Crystal	Symmetry	System	measured	Theory	Remark	Result
RaCu₂GeS₄	#152	-	-	HSE06	-	formation energy -0.9 eV per atom
Ti6CN	P-31c	(11-21) surface	-	r2SCAN	-	surface energy σ 2.4 J/m²
ZrNi₄Pd	#216	(111) surface	-	r2SCAN	on the Pd side of (111), with the saddle 0.32 eV below the gas	DFT-r2SCAN reaction barrier for H₂O dissociation starting from the free molecule and clean surface 0.00 eV
Ba13Nb14O42	P-1	-	-	r2SCAN	-	formation energy -3.1 eV per atom
CdAlBiTe	#25	-	-	r2SCAN	-	mean atomic volume 34 Å³/atom
Cu₂Ga₂Te₃Se	#5	-	-	r2SCAN	-	theoretical density 5.84 g/cc; energy relative to competing phases 12 meV per atom; cohesive energy per atom 3.24 eV per atom
orthorhombic trizirconium tetranitride	-	Bi substituting for Zr	-	the study of a defect (r2SCAN, against HSE06's band edges)	-	ΔH_f of the defect at E_F = E_VBM + E_g/2 in its most favorable growth limit 4.13 eV
Ca2Pt9Ge3	C2/c	(100) surface	-	RPBE	-	RPBE molecular adsorption energy of O₂ -1.33 eV
Cd₂₄Be₇PdSe₃₂	#215	-	-	HSE06	-	calculated band gap 0.0 eV
Sr2NiGe3	Fmmm	-	-	r2SCAN	-	formation energy -0.6 eV per atom
HeCa₃Al₂O₆	#139	-	-	an estimate of Ce³⁺'s light (r2SCAN+U ΔSCF and a learned potential's force constants)	-	estimated Stokes shift for trivalent cerium 0.56 eV; estimated FWHM of each of the two Ce³⁺ emission bands at 300 K 308 meV
orthorhombic LuFeO₃	#62	-	volume = 10.94 Å³/atom (diffraction)	r2SCAN	-	mean atomic volume 11 Å³/atom
InGa₁₇O₁₈(AsO₄)₆	#1	-	-	r2SCANh	-	formation energy -1.8 eV per atom
TiAu₄	#87	temperature: 1000	-	PET-OMat, by classical dynamics	-	mean CLTE, 300 K to 1000 K (MD, universal potential) 19.2 ppm/°C
ScGaO₃	#185	-	-	r2SCAN	-	theoretical density 4.96 g/cc; energy relative to competing phases 0 meV per atom; cohesive energy per atom 6.02 eV per atom
Ba₃Ru₂IrO₉	#166	-	-	r2SCAN	-	mean atomic volume 14 Å³/atom
karrooite (MgTi2O5)	Cmcm	-	-	r2SCAN	-	ε_STH − ε_VBM 2.05 eV; energy gain upon hole self-trapping 0.591 eV
MgO	Pm-3m	-	MgO (Fm-3m): band gap = 7.6 eV	r2SCAN	-	calculated minimum direct band gap 4.54 eV
Y2Ga3Si	Pmm2	-	-	r2SCAN	-	theoretical density 5.69 g/cc; energy relative to competing phases -5 meV per atom; cohesive energy per atom 4.33 eV per atom; DOS(E_F) 0.30 per eV per atom
Cu6MnWSe8	F-43m	-	-	r2SCAN+rVV10	-	formation energy -0.4 eV per atom
Bi5Ru2O12	C2/m	-	-	r2SCAN	-	formation energy -1.2 eV per atom
Sc₄GeTe₄	#12	neutral Te-site vacancy	-	r2SCAN	-	vacancy-induced Δμ_tot 0.00 μB
ScInF₆	#148	-	-	r2SCAN	-	theoretical density 3.72 g/cc; energy relative to competing phases 1 meV per atom; cohesive energy per atom 4.99 eV per atom
Ti5Co2Zn4	I4/mmm	-	-	r2SCAN	the magnetic order is undecided	net spin moment 0.0 Bohr magnetons per atom
Y₂Pd₆Al	#12	-	-	r2SCAN+rVV10	-	B_0 137 GPa
Ti₄MoN₄	#87	-	-	r2SCAN	-	formation energy -1.6 eV per atom
Zr₅InPb₃	#193	(11-22) surface	-	r2SCAN	-	surface energy σ 1.3 J/m²
RbAgS₃	#15	(001) surface	-	r2SCAN	-	surface energy σ 0.1 J/m²
Ru₂Rh	#63	-	-	r2SCAN	-	shear modulus G 166 GPa; modulus of elasticity 424 GPa
Cu₂CdSiTe₂Se₂	#42	-	-	HSE06	-	calculated minimum direct band gap 1.18 eV
Mg₂Ag₅Al	#55	-	-	r2SCAN	-	formation energy -0.1 eV per atom
Dy₂InSe	#63	-	-	r2SCAN	-	B_0 73 GPa